Computed values

When HfNi4Cu [F-43m] is calculated with r2SCAN, the shear modulus is 94.2 GPa, the Young's modulus is 245 GPa, the Poisson ratio is 0.30, the density is 10.8 g/cm³, the hydrostatic bulk modulus is 202 GPa and the universal anisotropy index is 0.07.
In experiments on MnGa2Se4 (low-pressure tetragonal phase, I-4), the bulk modulus is 44 GPa (high-pressure X-ray diffraction). We ran r²SCAN+rVV10 on MnGa2Se4 [#111] and found that its shear modulus is 22.3 GPa, its Young's modulus is 57.7 GPa, its Poisson ratio is 0.29, its density is 4.93 g/cm³, its hydrostatic bulk modulus is 45.5 GPa and its universal anisotropy index is 1.3.
We ran r2SCAN on TiTaWRu [#99] and found that its shear modulus is 96.8 GPa, its Young's modulus is 256 GPa, its Poisson ratio is 0.32, its density is 13.6 g/cm³, its hydrostatic bulk modulus is 239 GPa and its universal anisotropy index is 0.09.
We ran r²SCAN+rVV10 on C12H20N4O12P4 [#2] and found that its shear modulus is 8.4 GPa, its Young's modulus is 22.5 GPa, its Poisson ratio is 0.34, its density is 1.81 g/cm³, its hydrostatic bulk modulus is 19.8 GPa and its universal anisotropy index is 3.6.
We ran r2SCAN on LaYbO3 [#62] and found that its shear modulus is 68.8 GPa, its Young's modulus is 179 GPa, its Poisson ratio is 0.30, its density is 8.10 g/cm³, its hydrostatic bulk modulus is 150 GPa and its universal anisotropy index is 0.07.
When TiFeAl2 [#216] is calculated with r2SCAN, the shear modulus is 61.9 GPa, the Young's modulus is 156 GPa, the Poisson ratio is 0.26, the density is 4.76 g/cm³, the hydrostatic bulk modulus is 110 GPa and the universal anisotropy index is 2.9.
We ran r2SCAN on CaYPt2Ga4 [#38] and found that its shear modulus is 46.3 GPa, its Young's modulus is 120 GPa, its Poisson ratio is 0.29, its density is 8.92 g/cm³, its hydrostatic bulk modulus is 92.3 GPa and its universal anisotropy index is 0.85.
When NH4CsF2 [Pnma] is calculated with r2SCAN, the shear modulus is 8.3 GPa, the Young's modulus is 21.6 GPa, the Poisson ratio is 0.30, the density is 3.10 g/cm³, the hydrostatic bulk modulus is 17.5 GPa and the universal anisotropy index is 0.18.
When TmOsB4 [#55] is calculated with r2SCAN, the shear modulus is 196 GPa, the Young's modulus is 467 GPa, the Poisson ratio is 0.19, the density is 11.2 g/cm³, the hydrostatic bulk modulus is 252 GPa and the universal anisotropy index is 0.06.
We ran r2SCAN on Cu2HgSiSe2S2 [#42] and found that its shear modulus is 27.0 GPa, its Young's modulus is 71.9 GPa, its Poisson ratio is 0.33, its density is 5.76 g/cm³, its hydrostatic bulk modulus is 71.1 GPa and its universal anisotropy index is 0.88.
When C12H12N4O3 [#2] is calculated with r²SCAN+rVV10, the shear modulus is 6.4 GPa, the Young's modulus is 17.1 GPa, the Poisson ratio is 0.33, the density is 1.58 g/cm³, the hydrostatic bulk modulus is 15.1 GPa and the universal anisotropy index is 7.2.
When MgAg6Al6 [P6/mmm] is calculated with r2SCAN, the shear modulus is 20.8 GPa, the Young's modulus is 57.9 GPa, the Poisson ratio is 0.39, the density is 6.19 g/cm³, the hydrostatic bulk modulus is 87.5 GPa and the universal anisotropy index is 1.7.
When PtAuGa2 [#26] is calculated with r2SCAN, the shear modulus is 44.3 GPa, the Young's modulus is 119 GPa, the Poisson ratio is 0.34, the density is 13.2 g/cm³, the hydrostatic bulk modulus is 124 GPa and the universal anisotropy index is 1.4.
When Ca4GeSb [P4/mmm] is calculated with r2SCAN, the shear modulus is 24.1 GPa, the Young's modulus is 59.8 GPa, the Poisson ratio is 0.24, the density is 3.06 g/cm³, the hydrostatic bulk modulus is 38.0 GPa and the universal anisotropy index is 0.35.
When Y3Mg2RhIr2Zn [Amm2] is calculated with r2SCAN, the shear modulus is 38.7 GPa, the Young's modulus is 103 GPa, the Poisson ratio is 0.33, the density is 8.06 g/cm³, the hydrostatic bulk modulus is 101 GPa and the universal anisotropy index is 0.49.
We ran r2SCAN on Sc3IrPd2 [P4/mmm] and found that its shear modulus is 45.6 GPa, its Young's modulus is 123 GPa, its Poisson ratio is 0.35, its density is 8.59 g/cm³, its hydrostatic bulk modulus is 137 GPa and its universal anisotropy index is 0.30.